DFT results

LiZnF3 (space group Pnma) by GGA-PBE => atomic volume 10.8 A^3/atom
orthorhombic CuAgS (space group Cmcm), (001) in-plane biaxial strain of -1.5% by GGA-PBEsol (remark: doubtful: it relaxed to a cell whose proportions differ from the given one's by over 8%) => lowest optical phonon frequency at Γ (imaginary shown as negative) 25.13 cm^-1
hexagonal Co2Ta9S6 (space group P-62m) by GGA-PBEsol => density of electronic states g(E) within roughly 0.4 eV on either side of the Fermi level 0.515 states/eV per atom
monoclinic Li7NaO4 (space group Cm), (010) in-plane biaxial strain of +0.5% by GGA-PBEsol => computed smallest direct gap 4.243 eV
Sr2Hg4CdIn (space group R-3m), +1.6% uniaxial strain along [1-100] by vdW-DF-cx => atomic volume 24.9 A^3/atom
rhombohedral Sb2SSeTe (space group R3m) by PBE0@PBE => computed smallest direct gap 1.106 eV
RbAuC2N2 (space group R-3), +1.6% biaxial strain in the (0001) plane, other dimensions held by GGA-PBE => computed bandgap 3.47 eV
VSSe, sheet by RPBE (remark: doubtful) => work function φ 4.92 eV
orthorhombic AlGaN2 (space group Pmn21), under uniaxial strain of +2.4% in the [100] direction by GGA-PBE => direction-averaged hole mass m_h (harmonic mean) 0.587 mₑ, total energy per atom referenced to zero strain 5.672 meV per atom, uniaxial stress (tension positive) 6.820 GPa
rhombohedral PbB2SnO6 (space group R-3) by r²SCAN => electron effective mass m* 0.52 mₑ
rhombohedral SnGe5N8 (space group R-3m), at 4 GPa by HSE06@PBE => computed bandgap 2.95 eV
orthorhombic PtGe, (001) in-plane biaxial strain of +0.5% by GGA-PBEsol => atomic volume 16.2 A^3/atom [observed: unstrained PtGe (Pnma): volume 16.08 Å³/atom (diffraction)]
orthorhombic MoAsI (space group Pnma), biaxially strained by +1% in the (001) plane, cell otherwise fixed by PBE+D3(BJ) => density of electronic states g(E) within roughly 0.4 eV on either side of the Fermi level 0.605 states/eV per atom, total energy per atom referenced to zero strain 2.237 meV per atom, mean biaxial stress (tension positive) 1.549 GPa
trigonal In2PSb (space group P3m1) by GGA-PBE (remark: doubtful: it includes the strain energy of another functional's geometry) => ΔE_f -0.12 eV/atom
SiGe2C (space group P-4m2), +0.5% uniaxial strain along [100] by GGA-PBEsol (remark: without LO-TO splitting) => top zone-centre optical mode 574 cm^-1
SnS2, sheet by GGA-PBEsol (remark: without LO-TO splitting) => top zone-centre optical mode 357 cm^-1
Bi2Sb2Se3Te3, sheet by GGA-PBE (remark: doubtful) => E_vac − E_CBM 4.92 eV
trigonal HfS2 (space group P-3m1), constrained to the HfSe2 lattice by LDA => computed bandgap 1.06 eV [observed: unstrained HfS2 (P-3m1): band gap 1.96 eV (indirect)]
vacancy-ordered double perovskite PtCs2I6, (111) in-plane biaxial strain of +1.6% by HSE06@PBE => computed bandgap 1.32 eV [observed: unstrained PtCs2I6 (Fm-3m): optical gap 1.3 eV (powder, UV-vis-NIR with integrating sphere)]
trigonal SnCdMgO3 (space group P3m1) by GGA-PBEsol => ΔE_f -1.52 eV/atom
La2MnAlO6 (space group P4/mmm), at 4 GPa by GGA-PBE => volume change -2.093 %
orthorhombic Al2ScYO6 (space group Imm2) by HSE => computed bandgap 5.65 eV
quartz (SiO2) (space group P3121), (0001) in-plane biaxial strain of +1.2% by PW91 => total energy per atom referenced to zero strain 0.939 meV per atom, mean biaxial stress (tension positive) 0.901 GPa
trigonal AlPtCo (space group P3m1) by PET-OMat-S (machine-learned potential) => bulk elastic modulus 163 GPa